Computed values

RuPt2AgAl2 [P-4m2] was studied in DFT-PBEsol, where its density of states within about 0.2 eV of the Fermi energy equals 0.701 states/eV per atom, its GH equals 26.03 GPa, its VRH Young's modulus equals 74.04 GPa, its C11 equals 178.1 GPa, its C12 equals 146.0 GPa and its C13 equals 147.2 GPa.

Within DFT-HSE06, tetragonal Cu5SnSb [No. 123] (remark: doubtful: it relaxed to a cell whose proportions differ from the given one's by over 8%) is found to have a cell volume per atom of 16.2 Å³/atom.

Within DFT-PBEsol, cubic YRhPdZn [No. 216] is found to have a density of states within about 0.2 eV of the Fermi energy of 0.520 states/eV per atom and an average Fermi velocity of 4.262 10⁵ m/s.

SrAl2S4 [I422] (+1.6% biaxial strain in the (110) plane) was studied in r²SCAN+D3(BJ), where its cell volume per atom equals 23.6 Å³/atom.

Within DFT-PBEsol, rhombohedral GaIn4As3P2 [No. 160] is found to have a cell volume per atom of 26.0 Å³/atom.

orthorhombic LaYCo [No. 71] was studied in DFT-PBEsol, where its cell volume per atom equals 24.6 Å³/atom.

chalcopyrite AgInSe2 [I-42d] was studied in GAM (remark: without LO-TO splitting), where its ω_max(Γ) equals 177 cm⁻¹. Experiment gives it a highest zone-centre phonon of 219 cm⁻¹ (single crystal, polarised far-infrared reflectivity at room temperature).

Within PET-OMAD-S (machine-learned potential), normal spinel magnesium orthostannate [No. 227] is found to have a directionally averaged lattice thermal conductivity κL at 300 K of 26.42 W/m-K and an average κL at 300 K (isotopically pure) of 27.69 W/m-K.

Within DFT-r2SCAN, tetragonal Rb2TeBr4I2 [No. 87] is found to have an effective mass of electrons of 0.54 m_e.

trigonal Mo2TaW2N5 [No. 156] was studied in DFT-HSE06, where its calculated band gap equals 0.00 eV.

Within DFT-HSE06, orthorhombic HZnOF [No. 62] (remark: without LO-TO splitting) is found to have an ω_max(Γ) of 3741 cm⁻¹.

Within DFT-PBEsol, tetragonal Ti2Pt2Ni2InAl [No. 115] (-1% axial strain in the [001] direction) is found to have a cell volume per atom of 14.4 Å³/atom.